Calculated properties

Measurements on unstrained Cu (Fm-3m) find a volume of 11.83 Å³/atom (diffraction). Within GFN1-xTB (tight binding), Cu (Fm-3m) (+1.6% uniaxial strain along [111]) is found to have a volume of 14.0 Å³/atom.
Within optB86b-vdW, Pb2TiSnO6 (P4/mmm) is found to have a theoretical band gap of 1.84 eV.
Within LDA, SnGeSi2O8 (P2/m) is found to have a mean electron mass of 0.32 m_e.
In experiments on unstrained SiC (phase not stated), the electron mass is 0.6 m_e. Within PBEsol, 14H-SiC (under uniaxial strain of -0.8% in the [1-100] direction) is found to have a mean electron mass of 0.45 m_e.
Experimentally, GaN (P63mc) has a shear modulus of 118 GPa, a Young's modulus of 294 GPa, a C11 of 360.7 GPa (wurtzite, 0 K, antenna-transmission acoustic resonance), a C12 of 145 GPa (wurtzite, single crystal, bulk), a C13 of 108 GPa (wurtzite) and a C33 of 387 GPa (wurtzite, 300 K). wurtzite GaN (P6_3mc) was studied in GFN1-xTB (tight binding), where its shear modulus (Hill average) equals 52.92 GPa, its Young's modulus (Hill average) equals 134.5 GPa, its elastic constant C11 equals 175.8 GPa, its elastic constant C12 equals 64.60 GPa, its elastic constant C13 equals 49.38 GPa and its elastic constant C33 equals 201.0 GPa.
YSi2 (P6/mmm) was studied in rSCAN, where its density of states within about 0.2 eV of the Fermi level equals 0.570 states/eV per atom and its mean Fermi velocity equals 7.233 10⁵ m/s.
LiRhZn2 (Fm-3m) was studied in PBEsol, where its density of states within about 0.2 eV of the Fermi level equals 0.311 states/eV per atom, its mean Fermi velocity equals 8.687 10⁵ m/s, its shear modulus (Hill average) equals 40.14 GPa, its Young's modulus (Hill average) equals 108.2 GPa, its elastic constant C11 equals 135.2 GPa and its elastic constant C12 equals 110.8 GPa.
ordered In0.25Al0.75Sb (Pmm2) (-2.25% (100) biaxial strain) was studied in PBE, where its lattice constant a equals 4.550 Å, its lattice constant b equals 8.755 Å, its lattice constant c equals 6.167 Å, its density equals 4.615 g/cm³, its mean distance to the nearest neighbour equals 2.679 Å and its shortest distance from In to its first shell of neighbours equals 2.812 Å.